Computed values

crystal & symmetry & case & functional & result & experiment \\
\hline
MgAl$_{36}$N$_{36}$ & No. 156 & no spin & DFT-r2SCAN & heat of formation -1.47 eV per atom & - \\
aragonite-type lanthanum borate & - & - & DFT-HSE06 & average volume per atom 12.4 Å³ per atom & volume = 12.39 Å³/atom (296 K, diffraction) \\
Pd2S3 & Pmmn & - & vdW-DF-cx & average volume per atom 21.0 Å³ per atom & - \\
Pb$_3$CdNb$_2$O$_9$ & No. 8 & - & DD-r2SCANH with spin-orbit coupling & minimum direct energy gap less the fundamental gap with the dielectric-dependent hybrid DD-r²SCANH 0.02 eV & - \\